Computed values

CrSn2 in P6222, -1.5% (0001) biaxial strain
functional: r2SCAN meta-GGA
remark: doubtful
cell volume per atom: 22 Å3/atom
experiment: unstrained CrSn2 (Fddd): volume = 19.60 Å³/atom (diffraction)